Computed values

Rb3SeTaTe3 (R3m) was studied in PBEsol, where its mean atomic volume equals 40.0 Å³ per atom.
ordered Ge0.9Sn0.1 (I-4) was studied in r2SCAN (remark: doubtful: the gap is so narrow that the bands may be crossed or inverted), where its calculated E_g^dir equals 0.105 eV. In the lab, Ge0.9Sn0.1 (alloy, Fd-3m) shows a smallest direct gap of 0.53 eV (film, 59 nm, 82 K, photovoltage spectroscopy).
BaIO6Rh (P312) (15 GPa) was studied in r2SCAN (remark: doubtful: two programs disagree under PBEsol), where its calculated band gap equals 2.39 eV.
Within PET-MAD-S 1.6 (machine-learned potential), Br7CuRb2 (I4/mmm) is found to have a mean atomic volume of 34.1 Å³ per atom.
Within r2SCAN, S3W (Pm-3m) is found to have a calculated band gap of 0.00 eV.
A two-dimensional (2D) nanosheet of I2Pb (biaxial strain ε_∥ = -0.5%) was studied in LDA, where its CBM depth below vacuum equals 3.87 eV.
InNiPtRu (F-43m) was studied in LDA, where its DOS within ~0.2 eV of E_F equals 1.529 states/eV per atom, its ⟨v_F⟩ equals 1.508 10⁵ m/s, its spin polarisation in the vicinity of the Fermi level equals -15.38 % and its maximum local spin moment equals 0.535 μB.
C16H28N2O2Zn (C2) was studied in HSE06+D3, where its mean atomic volume equals 8.6 Å³ per atom. As measured, C16H28N2O2Zn (C2) has a volume of 8.84 Å³/atom (110 K, diffraction).